Crystal; Space group; System; Theory; Remark; Maximum zone-center phonon frequency (no LO-TO splitting) [1/cm]; experimental value
orthorhombic IrHfSi2; Pmn21; -; PET-OMat-S (machine-learned potential); without LO-TO splitting; 371; -
orthorhombic Sc3Se2S; Immm; +1% uniaxial strain along [001]; DFT-PBEsol; without LO-TO splitting; 372; -
tetragonal Al2Co3Hf; P4/mmm; -; hybrid DFT (HSE06); without LO-TO splitting; 402; -
Ti2ZrNi4Sb4; I-42m; +1.5% shear strain between [100] and [001]; hybrid DFT (HSE06); without LO-TO splitting; 276; -
tetragonal ordered Hg0.8Cd0.2S; I-4m2; -; PET-OMAD-S (machine-learned potential); without LO-TO splitting; 271; -
monoclinic In2CdBa2O6; C2/m; -; hybrid DFT (HSE06); without LO-TO splitting; 677; -
rhombohedral In7N2P4As; R3m; -; DFT-PBEsol; without LO-TO splitting; 500; -
zinc-blende BP; F-43m; -; AM05; without LO-TO splitting; 813; highest zone-centre phonon 794 cm⁻¹ (zinc blende, 300 K, Raman scattering)
tetragonal Nb4TiTaSi4; P4/m; -0.5% biaxial strain in the (001) plane; DFT-PBEsol; without LO-TO splitting; 488; -
tetragonal Mg4CsP2As; P4/mmm; -; DFT (r2SCAN); without LO-TO splitting; 357; -
orthorhombic Sn2CuAu2Ni; Immm; at 8 GPa; DFT (r2SCAN); without LO-TO splitting; 212; -
orthorhombic Ge2Si5C; Pmm2; -; DFT-PBEsol; without LO-TO splitting; 712; -
trigonal AlSc2N3; P-3m1; -; DFT (r2SCAN); without LO-TO splitting; 718; -
rhombohedral Zr3N4; R-3m; -; DFT-PBEsol; without LO-TO splitting; 684; -
YCu4Zn2; I4/mmm; -; PET-OMat-S (machine-learned potential); without LO-TO splitting; 266; -
HfTi2N; Cmmm; -; PET-OMAD-S (machine-learned potential); without LO-TO splitting; 604; -